Simulation summary

compound  symmetry  case  experimental value  functional  remark  result
trigonal CdZn5SeTe5  P3m1, No. 156  substitutional P impurity at the Se site (P_Se), 1 of 4 replaced  -  LDA  doubtful: it includes the strain energy of another functional's geometry  substitution energy 1.68 eV
Y3AuZn2  P-3m1  -  -  PET-OMat-S (machine-learned potential)  without LO-TO splitting  highest zone-center phonon frequency 153 cm-1
triclinic Cs2CdGeSO3  P1, No. 1  -  -  rSCAN  doubtful: it includes the strain energy of another functional's geometry  formation energy -1.54 eV/atom
tetragonal W3Mo  P4/mmm, No. 123  neutral C interstitial (C_i), periodic cell with 32 atoms  -  GGA-PBEsol  -  density of states within about 0.4 eV of the Fermi level 0.559 states/eV per atom
(110)-oriented tetragonal VAgAl2 surface  P4/mmm, No. 123  film thickness 9.7 Å  -  GGA-PBEsol  -  surface energy 1.62 J/m2
BaNiSn  P213  (001) surface, 10.3 Å film  -  GGA-PBEsol  -  surface energy 0.86 J/m2
(10-10)-oriented hexagonal KAg2 surface  P63/mmc, No. 194  film thickness 14.9 Å  -  r²SCAN  -  density of states within about 0.2 eV of the Fermi level 0.299 states/eV per atom
monoclinic Ge2Si13C  Cm, No. 8  neutral Si vacancy (V_Si) (site 2 of 13), periodic cell with 32 atoms  -  HSE  -  density of states within about 0.4 eV of the Fermi level 0.095 states/eV per atom
tetragonal Na2NbF6  P42/mnm, No. 136  substitutional Sb impurity at the Nb site (Sb_Nb), 1 of 4 replaced  -  r²SCAN  -  density of states within about 0.4 eV of the Fermi level 0.667 states/eV per atom
tetragonal RuRh2NiAl4  P4mm, No. 99  -  -  r²SCAN  -  volume 12.9 Å³/atom
orthorhombic Sn3SiGe  Imm2, No. 44  -  -  AM05  doubtful: it includes the strain energy of another functional's geometry  formation energy 0.09 eV/atom
Cd6S5Se  P1  As substituting for S (site 2 of 3), 1 in 15  -  GGA-PBEsol  doubtful  net spin moment of the cell 0.237 μB; largest spin moment on one atom 0.063 μB
monoclinic Zr2VS4Te2  Cm, No. 8  atomically thin sheet, 1-layer  -  r²SCAN+D3(BJ)  -  calculated band gap 0.00 eV
rhombohedral BaMgAu2  R-3m, No. 166  -  -  HSE  doubtful: it includes the strain energy of another functional's geometry  formation energy -0.65 eV/atom
LiBa2PtO6  Fm-3m  neutral Li vacancy, 40-atom cell  -  optB88-vdW  -  density of states within about 0.4 eV of the Fermi level 0.757 states/eV per atom
tetragonal MgLa4Zn  P4/mmm, No. 123  -  -  HSE  -  density of states within about 0.4 eV of the Fermi level 0.979 states/eV per atom
NbRu5Si4  P4/mmm  -  -  HSE  doubtful: it includes the strain energy of another functional's geometry  formation energy -0.78 eV/atom
rhombohedral Sc7Cl12  R-3, No. 148  substitutional In impurity at the Sc site (In_Sc) (6-fold site), 1 of 14 replaced  -  HSE  -  density of states within about 0.4 eV of the Fermi level 0.169 states/eV per atom
Ni3In  P63/mmc  Ta substituting for In, 1 in 6  -  HSE12  -  density of states within about 0.4 eV of the Fermi level 0.264 states/eV per atom; spin polarisation near the Fermi level -12.08 %; largest spin moment on one atom 0.910 μB
trigonal Ti3WAl2C2  P3m1, No. 156  neutral W-on-Al antisite defect (W_Al) (next to 6 Al and 6 Ti), 32 atoms per supercell, pure elements as reference  -  HSE  doubtful: it includes the strain energy of another functional's geometry  formation energy 2.43 eV
Au5CuBi4  -  (110) thin film, about 12 Å thick, with antimony in place of the outermost bismuth  -  GGA-PBEsol  -  mean distance to the nearest neighbour 2.676 Å; height between the outermost atoms 10.46 Å; distance from a replaced site to the nearest atom of the rest of the film 2.677 Å
monoclinic SrLaFeSnO6  Pc, No. 7  substitutional Mn impurity at the Fe site (Mn_Fe), 1 of 4 replaced  -  DD-RSH-CAM  not the ground state  calculated gap between filled and empty levels 4.214 eV; net spin moment of the cell 19 μB; largest spin moment on one atom 4.385 μB
HfNb11  C2/m  neutral Nb vacancy (site 5 of 5), 36-atom cell, Nb-rich  -  PET-MAD-S 1.6 (machine-learned potential)  -  formation energy 2.60 eV
TiFe4Zn  F-43m  neutral Fe-on-Zn antisite, 24-atom cell  -  LDA  doubtful  density of states within about 0.4 eV of the Fermi level 0.831 states/eV per atom; spin polarisation near the Fermi level -19.36 %; net spin moment of the cell 30.57 μB; largest spin moment on one atom 2.973 μB
SrO2  Immm  -  SrO2 (I4/mmm): volume = 13.76 Å³/atom (diffraction)  HSE  -  volume 15.3 Å³/atom
(10-10)-oriented trigonal Fe5Si surface  P-3m1, No. 164  film thickness 6.8 Å  -  PBEsol+DMFT  -  largest lasting moment of a d shell in the paramagnet 2.388 μB; largest instantaneous moment of a d shell 2.656 μB
(10-10)-oriented trigonal BaTiV2O8 surface  P-3m1, No. 164  film thickness 4.8 Å  -  SevenNet-0 (machine-learned potential)  -  surface energy 1.34 J/m2
CsRbAs3  Fmmm  -  -  TASK  -  mean electron effective mass 1.51 m_e
monoclinic Mg4CuGa  C2/c, No. 15  -  -  GGA-PBEsol  -  formation energy -0.09 eV/atom
(10-10)-oriented hexagonal CoV surface  P63/mmc, No. 194  film thickness 8.1 Å  -  GGA-PBEsol  -  density of states within about 0.2 eV of the Fermi level 1.440 states/eV per atom; spin polarisation near the Fermi level -3.28 %; largest spin moment on one atom 0.934 μB
trigonal RbGaBiH  P3m1, No. 156  -  -  SG4  -  calculated gap between filled and empty levels 0.000 eV
(11-20)-oriented trigonal KMnSbI6 surface  P312, No. 149  film thickness 7.6 Å  -  r²SCAN+rVV10  -  net magnetic moment 0.56 μB/atom